compound & space group & method & remark & result & measured \\
\hline
Si: the Si(001) surface with 1 B, 2 Cl and 2 H added, structure 90ea03 & - & DFT (r2SCAN) & - & E_rel (start = 0) 0.02 eV & - \\
GaIrBa2(11-20) & P-3m1, no. 164 & DFT (r2SCAN) & - & vacuum work function 2.41 eV & - \\
Hg2Pt & P4/mmm, no. 123 & DFT (PBE) & - & mean atomic volume 23.1 A^3/atom & volume 21.33 Å³/atom (diffraction) \\
SrCa4O5 & I4/m & r2SCAN+rVV10 & - & mean atomic volume 14.3 A^3/atom & - \\
GeS3Cl & R32 & r2SCAN+D4 & - & magnetization M 0.00 Bohr magnetons per atom & - \\
Ca4GeN4 & P-43n & DFT (r2SCAN) & - & calculated energy band gap 2.96 eV & - \\
SnThF6 & P2_1, no. 4 & DFT (r2SCAN) & - & mean atomic volume 14.4 A^3/atom & - \\
AuPbSn & P63mc & r2SCAN+rVV10 & - & D_calc 9.69 g/cc; energy relative to the most stable decomposition products 122 meV per atom; cohesive energy 3.43 eV per atom; electronic density of states at the Fermi level N(EF) 0.39 per eV per atom & - \\
Th3O4Se2 & I4/mmm, no. 139 & r2SCAN+rVV10 & - & mean atomic volume 17.6 A^3/atom & - \\
4H-SiC crystal grown in hydrogen (10^−1 bar, 1800 °C, anion share 1) with Al incorporated at 10^19.4 cm⁻³ and then heat-treated at 1200 °C & - & HSE06 defect energies in mass action & hydrogen from H2 or its compound with the anion, whichever gives it the lower chemical potential & log₁₀ of the valence-band hole concentration in cm⁻³ 18.21; log10(compensating charge concentration [cm^-3]) 15.34; dopant chemical potential relative to saturation -0.304 eV & - \\
SrSnAs2O6 & R-3 & DFT (r2SCAN) & - & E_form -1.85 eV per atom & - \\
BaNaHO & P4/mmm, no. 123 & DFT (r2SCAN) & - & mean atomic volume 18.9 A^3/atom & - \\
PbFe2As2 & Pm, no. 6 & DFT (r2SCAN) & - & D_calc 7.75 g/cc; cohesive energy 3.60 eV per atom & - \\
SiO2: α-quartz with 1 F and 2 H added, in charge state −1, structure c30a23 & - & PBEsol & - & E_rel (start = 0) -1.24 eV & - \\
Mo4GdNa5O16 & I4_1/a, no. 88 & DFT (r2SCAN) & the magnetic order is undecided & magnetization M 0.27 Bohr magnetons per atom & - \\
BiSbS3 & Pnma, no. 62 & DFT (r2SCAN) & - & D_calc 5.42 g/cc; energy relative to the most stable decomposition products 3 meV per atom; cohesive energy 3.10 eV per atom & - \\
Al2GeS4 & I4, no. 79 & r2SCAN+rVV10 & - & magnetization M 0.00 Bohr magnetons per atom & - \\
Sc2NBr2 & R-3m, no. 166 & rev-vdW-DF2 & - & D_calc 4.65 g/cc; energy relative to the most stable decomposition products -3 meV per atom; electronic density of states at the Fermi level N(EF) 0.34 per eV per atom & - \\
rock-salt ScP(100) & - & DFT (PBE) & - & surface formation energy 0.75 J m-2 & - \\
CH2-bridged silicon dimer terminated by H3C (left) and OH (right) at a strain of −1% & - & DFT (PBE) & - & combined strain and steric hindrance energy 0.79 eV per dimer; ionization potential (IP) 3.52 eV & - \\
CdNa2Br2F2 & I4/mmm, no. 139 & DFT (r2SCAN) & - & CBM effective mass 0.41 m_0 & - \\
MoS2: monolayer MoS2 with 1 H added and 3 Mo removed, structure c05be1 & - & PBEsol & - & E_rel (start = 0) -0.10 eV & - \\
AlGaIn2As4 on AlGa3As2Sb2 at +0.25% strain, cation first & - & LDA & positive if it keeps its carrier in the second material & valence-band discontinuity ΔEV 0.322 eV; conduction-band discontinuity ΔEC -0.187 eV & - \\
YOBr & R-3m, no. 166 & DFT (r2SCAN) & - & E_form -3.22 eV per atom & - \\